Benchmark for zircon-type LaVO4

### Lattice constant a
| source | value | notes |
|---|---|---|
| PBE | 7.53 Å | calculated |
| r2SCAN | 7.462 Å | calculated |
| PBE+U | 7.536 Å | calculated |
| PBEsol | 7.429 Å | calculated |
| HSE06 | 7.461 Å | calculated |
| measured | 7.457 Å | powder |

### Lattice constant c
| source | value | notes |
|---|---|---|
| PBE+U | 6.598 Å | calculated |
| HSE06 | 6.517 Å | calculated |
| r2SCAN | 6.549 Å | calculated |
| PBE | 6.563 Å | calculated |
| PBEsol | 6.493 Å | calculated |
| measured | 6.548 Å | powder |
| measured | 6.542 Å | X-ray diffraction |